First-principles data

[PBE] TiTa2NbC4 in R3m, Zr substituting for Ti, 1 in 4: a-axis length = 3.160 Å, c lattice constant = 30.97 Å, average distance from the dopant site to its 6 nearest neighbors = 2.273 Å, lattice volume change on a per-atom basis = 1.582 %
[PBE+D3(BJ)] CeTe3 in Cmcm: formation enthalpy = -0.99 eV per atom
[vdW-DF-C09] KNaZn2F6 in Fm-3m: Voigt–Reuss–Hill shear modulus = 38.78 GPa, aggregate Young's modulus Y (VRH) = 100.5 GPa, highest zone-center phonon frequency of the computed cell = 537.0 cm⁻¹, Poisson's ratio (Voigt–Reuss–Hill average) = 0.296, longitudinal wave speed c_L in a polycrystal = 5.875 km/s, polycrystalline shear wave velocity = 3.161 km/s
[r²SCAN+SOC] tetragonal LaB5C in P4mm: electronic DOS g(E_F) = 0.197 states/eV per atom
[PBEsol] orthorhombic TiNbS4 in Cmmm, (010) facet, 8.4 Å film: mean NN distance = 2.347 Å, slab thickness between the outermost nuclei = 7.958 Å, min. internuclear distance = 2.323 Å
[revTPSS] orthorhombic In2GaAs2Sb in Imm2, (100) facet, 8.6 Å film: ionization energy = 4.88 eV
[MS2] monoclinic HfSeS in Cm, nanosheet, 2 layers: E_vac − E_CBM = 5.12 eV
[r2SCAN] monoclinic Nb4Ta2C3 in C2/m, (100) facet, 8.1 Å film: DOS within ~0.2 eV of E_F = 0.812 states/eV per atom
[HSE06] rhombohedral BiSbSTe2 in R3m, nanosheet, 1 layer: calculated E_g = 1.71 eV
[PBE] tetragonal TiCrN2 in P4/mmm: volume per atom = 9.3 Å³ per atom
[HSE06@PBE] moganite (silica) in C2/c, (001) facet, 10.3 Å film: calculated direct gap E_g,dir = 3.878 eV; vs expt.: bulk SiO2 (P42/mnm): optical gap = 8.75 eV (single crystal, 290 K, optical absorption threshold)
[PBE+D3(BJ)] Pt3S2Se4 in P3m1, neutral S vacancy (site 2 of 2), 36-atom cell, from the pure elements: formation energy = 2.11 eV
[rev-vdW-DF2] GeSb2SeTe3 in R3m, neutral Li interstitial, 28-atom cell: calculated largest spacing between adjacent energy levels near the Fermi level = 0.319 eV, calculated energy gap between occupied and unoccupied states = 0.000 eV
[PBE] monoclinic WNbSi4 in C2/m, neutral Si_W center, 36-atom cell: average displacement of first-nearest-neighbor atoms away from the defect site = 0.072 Å, displacement d_max of the most displaced host atom = 0.096 Å
[PBEsol] Cd4S2TeSe in Pm: compression modulus = 53 GPa
[PBE0@PBE] carobbiite (potassium fluoride), (001) facet, 5.4 Å film: calculated direct gap E_g,dir = 7.663 eV; vs expt.: bulk KF (Fm-3m): band gap = 10.9 eV